formula, space group, case, theory, remark, result, lab value
Zn6GaAl3O12, "Cm, no. 8", +1% isotropic strain within the (001) plane, GGA-PBEsol, -, electron effective mass 0.25 electron masses, -
TaWB4, "P-6m2, no. 187", -, r²SCAN, doubtful: it includes the strain energy of another functional's geometry, formation energy -0.50 eV per atom, -
BiFe3F12, "Im-3m, no. 229", -, r²SCAN, -, magnetic moment 0.31 μB per atom, -
BaTbCr2O6, "P-1, no. 2", -, PBE+U, -, formation energy -2.84 eV per atom, -
TaV2W3, "Cmmm, no. 65", -, GGA-PBE, -, density of states within about 0.2 eV of the Fermi level 0.782 states/eV per atom, -
B2AlP2As, "P3m1, no. 156", -, PBE0, -, computed band gap 1.98 eV, -
ordered Ca0.75Sr0.25, "P63/mmc, no. 194", fixed Ba3Sr cell, GGA-PBEsol, -, mean distance to the nearest neighbour 4.227 Å; mean distance from the Ca site to its 12 nearest neighbours 4.316 Å, -
GaAl6P7, "I-4m2, no. 119", -, PET-OMat-S+D3(BJ) (machine-learned potential), -, lowest optical phonon at the zone centre (negative if imaginary) 71.27 cm⁻¹, -
H12CuSnN2O6, "P-1, no. 2", -3% isotropic strain within the (100) plane, PBEsol+D3(BJ), -, largest spin moment on one atom 0.600 μB, -
wittichenite (Cu3BiS3), -, -, GGA-PBE, doubtful, electron effective mass 0.65 electron masses, -
Cs2In2Br3F3, R3m, -, GGA-PBE, -, electron effective mass 0.60 electron masses, -
ordered In0.5Ga0.5N, "P-4m2, no. 115", [110]–[001] shear strain: +1.8%, HSE06@PBE, -, computed band gap 1.33 eV, "In0.5Ga0.5N (alloy, wurtzite, P63mc): band gap 1.75 eV (film, 295 K, optical absorption)"
Ru2PtAg, "P3m1, no. 156", +3% isotropic strain within the (0001) plane, r²SCAN, -, strain normal to the (0001) plane -2.212 %, -
LiBaAs, "P-6m2, no. 187", +1.2% isotropic strain within the (0001) plane, SevenNet-l3i5 (machine-learned potential), -, lowest optical phonon at the zone centre (negative if imaginary) 53.69 cm⁻¹, -
PtSeTe, "P3m1, no. 156", -1% [1-100] uniaxial strain, PBE+D3(BJ), -, "density of states within about 0.2 eV of the Fermi level 0.343 states/eV per atom; mean Fermi velocity 5.410 10⁵ m/s; energy relative to the unstrained cell 0.856 meV/atom; uniaxial stress, positive in tension -1.210 GPa", -
InBSb2, "R3m, no. 160", P = 2 GPa, GGA-PBE, -, volume 24.4 Å³ per atom, -